Calculated properties

According to PBEsol, Na₂AgBr₃ (space group Immm) has an atomic volume of 24.8 Å³ per atom.
According to HSE06, BaAg2SnS4 (space group I222) (-2.4% uniaxial strain along [010]) has an atomic volume of 25.4 Å³ per atom. In experiments on unstrained BaAg2SnS4 (I222), the volume is 24.78 Å³/atom (diffraction).
According to r2SCAN-L, CsBrF₂ (space group R3̄m) has an atomic volume of 30.8 Å³ per atom.
According to r²SCAN, TiPtSi (space group P6₃mc) has an atomic volume of 15.4 Å³ per atom.
At the HSE06 level, CsAgAsCl6 (space group C2) (-0.5% uniaxial strain along [001]) shows an atomic volume of 34.6 Å³ per atom.
According to r2SCAN+SOC, CdZn₃SeTe₂S (space group Pm) has an atomic volume of 26.2 Å³ per atom.
According to LDA, CoW (space group Pm3̄m) (remark: not the ground state; doubtful) has an atomic volume of 12.7 Å³ per atom.
At the PBEsol level, CdHgZn₂S₄ (space group Cm) (pressure: 2 GPa) shows an atomic volume of 21.4 Å³ per atom.
At the PET-MAD-S 1.6 (machine-learned potential) level, CuGaTeS (space group Cc) shows an atomic volume of 22.7 Å³ per atom.
At the HSE06 level, NiRu3Cu8 (space group P-3m1) shows an atomic volume of 12.2 Å³ per atom.
At the SCAN+rVV10 level, LaPtSi (space group Fdd2) shows an atomic volume of 21.7 Å³ per atom.
According to PBEsol, PtRh₅ (space group P6̄2m) has an atomic volume of 13.8 Å³ per atom.
According to r²SCAN, PbTa2O6 (space group P4/mmm) (+2.25% uniaxial strain along [001]) has an atomic volume of 14.0 Å³ per atom.
At the PBEsol level, CaZrN₂ (space group P4/nmm) shows an atomic volume of 15.8 Å³ per atom.
According to LDA, PbSiO₄ (space group I4̄) (remark: doubtful: it relaxed to a cell whose proportions differ from the given one's by over 8%) has an atomic volume of 17.1 Å³ per atom.
At the TM level, Ni₃AgN (space group Pm3̄m) (under biaxial strain of +1.5% in the (001) plane) shows an atomic volume of 11.0 Å³ per atom.
According to SevenNet-0 (machine-learned potential), palmierite-type Ba₃Nb₂O₈ (under biaxial strain of -2% in the (101̄0) plane) has an atomic volume of 17.9 Å³ per atom. When unstrained Ba3Nb2O8 (R-3m) is measured, the volume is 17.29 Å³/atom (diffraction).
At the PBEsol level, HgCdSTe (space group R3m) shows an atomic volume of 29.7 Å³ per atom.
According to rMS-RPBEl, MnPd₂In (space group Fm3̄m) has an atomic volume of 16.2 Å³ per atom.
At the PBEsol level, PbSnSSe (space group R3m) shows an atomic volume of 26.0 Å³ per atom.
According to PBEsol+D3(BJ), ZnAsS₃ (space group C2/m) (under biaxial strain of +1% in the (001) plane) has an atomic volume of 19.4 Å³ per atom.
At the rVV10 level, AlSnTe₃ (space group P3̄1m) shows an atomic volume of 33.3 Å³ per atom.
According to rev-vdW-DF2, Li₄CuAsBrCl (space group Imm2) has an atomic volume of 22.1 Å³ per atom.
At the PET-OMat-S (machine-learned potential) level, Sc₂Ti₂SiGe (space group Imma) shows an atomic volume of 18.4 Å³ per atom.
At the SCAN level, W₃Mo₃Al₂ (space group R32) shows an atomic volume of 15.0 Å³ per atom.
At the PET-MAD-S 1.6 (machine-learned potential) level, rock-salt GaN (space group Fm-3m) (+1% uniaxial strain along [001]) shows an atomic volume of 9.4 Å³ per atom. Experimentally, unstrained GaN (P63mc) has a volume of 11.52 Å³/atom (diffraction).
According to WC, Ta₃Nb₃Cd₃Ag (space group Amm2) has an atomic volume of 18.4 Å³ per atom.
According to rVV10, TiSnS₂Se₂ (space group Pm) (pressure: 6 GPa) has an atomic volume of 20.9 Å³ per atom.
At the vdW-DF2 level, ZrNi₂Cu₃ (space group Cmmm) shows an atomic volume of 14.6 Å³ per atom.
According to r²SCAN, CoAuCu (space group P3m1) has an atomic volume of 13.8 Å³ per atom.
According to optB88-vdW, Y₃C₂ (space group R3̄m) has an atomic volume of 21.0 Å³ per atom.
According to HSE06, Rh₃PdGa₂ (space group P2/m) has an atomic volume of 13.8 Å³ per atom.